Computed values

Within revPBE, Be in P63/mmc is found to have a volume of 8.2 Å³ per atom. Experimentally, it has a volume of 8.11 Å³/atom (diffraction).

Within PBE, scandium indium nitride (ScIn3N4) in P3m1, trigonal is found to have a volume of 16.0 Å³ per atom.

Within r²SCAN, indium aluminum nitride (In3AlN4) in P3m1, trigonal is found to have a volume of 14.3 Å³ per atom.

tin silicide (Sn5Si9) in R3m, rhombohedral (+1.2% uniaxial strain along [11-20]) was studied in PET-OMAD-S (machine-learned potential), where its volume equals 24.9 Å³ per atom.